DFT results

Formula  Symmetry  System  measured  Method  Remark  Result
Al2SeS  P-6m2  -  -  DFT (LDA)  -  calculated direct band gap 2.211 eV
Rb2AgMnF6  Fm-3m  -  -  RPBE  -  magnetic moment per atom 0.4 Bohr magnetons per atom
Mn2PtNi5  P4/mmm, tetragonal  -  -  PET-OMat-S (machine-learned potential)  -  atomic volume 12 A^3/atom
LiScSTe  Pmm2, orthorhombic  -  -  DFT-PBE  -  formation energy from the elements -1.3 eV atom⁻¹
RuCo3Si8  C2/m, monoclinic  at a pressure of 4.5 GPa  -  DFT-PBEsol  -  atomic volume 13 A^3/atom
MgGeN2 (magnesium germanium nitride)  R3m, rhombohedral  (0001) plane strained biaxially by +1.5%  -  DFT-PBEsol  -  E_strained − E_unstrained 5.356 meV per atom; ⟨σ∥⟩ (tension positive) 4.723 GPa
KYS2  R-3m, rhombohedral  -  volume = 25.54 Å³/atom (293 K, diffraction)  rSCAN  -  atomic volume 26 A^3/atom
Bi4MnFe7O18  P1, triclinic  -  -  PBE+U  -  magnetic moment per atom 0.0 Bohr magnetons per atom
TiSnO4  I-4m2  -  -  DFT (r2SCAN)  doubtful: it includes the strain energy of another functional's geometry  formation energy from the elements -2.5 eV atom⁻¹
NiPt2  Fm-3m, cubic  -  -  DFT (LDA)  without LO-TO splitting  highest phonon wavenumber at q = 0 (without LO–TO splitting) 290 cm^-1
FeIrNi  Imm2, orthorhombic  -  -  MACE-MPA-0 (machine-learned potential)  not the ground state  compression modulus 229 GPa
GeSi2O6  C2, monoclinic  +2.4% uniaxial deformation along [001]  -  DFT-PBEsol  doubtful  minimum first-shell distance around Ge 1.741 Å; distance from germanium to the furthest atom in its first coordination sphere 1.745 Å
VHI  P63/mmc  at 4 GPa  -  PET-OMat-S (machine-learned potential)  -  atomic volume 21 A^3/atom
Si3C2Ge  P3m1, trigonal  -  -  DFT (r2SCAN)  -  formation energy from the elements 0.1 eV atom⁻¹
SnSiO4  Cmmm, orthorhombic  at a pressure of 6 GPa  -  rigid-ion Morse (force field)  -  atomic volume 10 A^3/atom
In3BAs4  Pm, monoclinic  +3% uniaxial deformation along [010]  -  PET-OMat-S (machine-learned potential)  -  atomic volume 26 A^3/atom